DFT results

## BaTaTe3 (space group P63/mmc), at 4.5 GPa
DFT-LDA results
DOS near E<sub>F</sub> (about ±0.2 eV): 0.453 states/eV per atom

## Cu4In3Sn (space group Pmm2)
r²SCAN results
DOS near E<sub>F</sub> (about ±0.2 eV): 0.308 states/eV per atom

## Ir<sub>6</sub>WNb (space group P-6m2, hexagonal), under uniaxial strain of -2% in the [0001] direction
GGA-PBEsol results
DOS near E<sub>F</sub> (about ±0.2 eV): 0.420 states/eV per atom
energy relative to the unstrained structure: 11.80 meV per atom
σ (uniaxial, tension positive): -13.02 GPa

## AlBiSe<sub>3</sub> (space group R-3c, rhombohedral)
AM05 results
remark: doubtful
DOS near E<sub>F</sub> (about ±0.2 eV): 0.119 states/eV per atom

## HfVSi<sub>2</sub> (space group Pmmm, orthorhombic), at the lattice parameters of VTiSi<sub>2</sub>
SCAN results
DOS near E<sub>F</sub> (about ±0.2 eV): 0.563 states/eV per atom
average band velocity magnitude at E<sub>F</sub>: 4.822 10⁵ m/s

## Al<sub>2</sub>Co<sub>4</sub>NbTi (space group Pmm2, orthorhombic), under uniaxial strain of +1% in the [001] direction
RPBE results
DOS near E<sub>F</sub> (about ±0.2 eV): 0.950 states/eV per atom

## Ge<sub>2</sub>As<sub>2</sub>O<sub>5</sub> (space group P-3m1, trigonal), at the lattice parameters of Ge<sub>2</sub>V<sub>2</sub>O<sub>5</sub>
vdW-DF results
DOS near E<sub>F</sub> (about ±0.2 eV): 0.859 states/eV per atom

## ReWSe<sub>2</sub>Te<sub>2</sub> (space group P-6m2, hexagonal)
r²SCAN+D3(BJ) results
DOS near E<sub>F</sub> (about ±0.2 eV): 0.488 states/eV per atom

## stannite Cu2MnSnS4 (space group I-42m)
GGA-PBE results
DOS near E<sub>F</sub> (about ±0.2 eV): 0.116 states/eV per atom
degree of spin polarisation around E<sub>F</sub>: 18.27 %
highest spin moment of any atom: 4.114 μB
expt.: ordered moment 4.28 μB (single crystal, for Mn, 2 K, single-crystal neutron diffraction)

## PdCd2 (space group I4/mcm)
GGA-PBE results
remark: doubtful
DOS near E<sub>F</sub> (about ±0.2 eV): 0.257 states/eV per atom

## B2 FeCo (space group Pm-3m, cubic), +2% (001) biaxial strain
r²SCAN+rVV10 results
DOS near E<sub>F</sub> (about ±0.2 eV): 0.324 states/eV per atom
average band velocity magnitude at E<sub>F</sub>: 6.897 10⁵ m/s
degree of spin polarisation around E<sub>F</sub>: -17.43 %
highest spin moment of any atom: 3.061 μB
expt.: unstrained FeCo (Pm-3m): ordered moment 2.9 μB (for Fe, ordered alloy, neutron diffraction and magnetometer)

## Hf2VN3 (space group P-3m1), on the lattice of Hf2ZrN3
GGA-PBE results
DOS near E<sub>F</sub> (about ±0.2 eV): 0.539 states/eV per atom